monoclinic Zn3CuPt [C2/c], (001) face, 4.3 Å thick film by AM05 → electron work function 4.43 eV
Sn5S6Se4 [Cm], In substituting for Sn (next to 6 S), 1 in 10 by DFT (LDA) → substitutional energy 0.19 eV
Sn4HgSe5 [C2/m] by DFT-PBEsol → density of states within about 0.4 eV of the Fermi energy 0.268 states/eV per atom
monoclinic LaSr2NaS4 [P2/m], neutral sulfur-site vacancy (next to 1 La, 2 Na and 3 Sr), 32-atom host supercell, chemical potentials taken from the elemental phases by DFT (r2SCAN) → energy of formation 4.88 eV
MgCd3Po4 [I-42m], In substituting for Mg, 1 in 4 by DFT (r2SCAN) (remark: doubtful: the moment doesn't fit the electron count, so bands are partly filled on this k-mesh) → net spin magnetic moment per cell 0.502 μB, maximum local spin moment 0.082 μB
hexagonal InTi4C2P [P-6m2], scandium atom occupying a titanium lattice site (site 2 of 2), 1 out of 16 by r2SCAN+D3(BJ)-ATM → substitutional energy 0.33 eV
orthorhombic AuFr4Br3 [Cmmm], neutral gold-site vacancy, simulation box of 32 atoms by hybrid DFT (HSE06) → calculated largest energy gap near the Fermi level 2.919 eV, calculated E_LUMO − E_HOMO 0.416 eV, net spin magnetic moment per cell 1 μB, maximum local spin moment 0.022 μB
Li8O2BrCl3 [Amm2] by hybrid DFT (HSE06) → ρ 2.378 g/cm3, nearest-neighbor distance averaged over all atoms 2.107 angstrom, a 5.419 angstrom, b 5.420 angstrom, lattice parameter c 13.02 angstrom, average nearest-neighbor distance around Br (CN = 9) 2.755 angstrom
C15 Co2Ti [Fd-3m] by DFT (r2SCAN) (remark: doubtful) → mean atomic volume 12.4 A^3/atom; vs experiment: volume 12.55 Å³/atom (diffraction)
rhombohedral rubidium hexafluorobismuthate [R-3], (11-20) face, 3.9 Å thick film by DFT (r2SCAN) → surface energy σ 0.13 J m-2
orthorhombic MoTi2Ge6 [C222], (001) face, 13.4 Å thick film by DFT (r2SCAN) → electron work function 3.98 eV
trigonal niobium diboride [P-3m1] by hybrid DFT (HSE06) → density of states within about 0.4 eV of the Fermi energy 0.288 states/eV per atom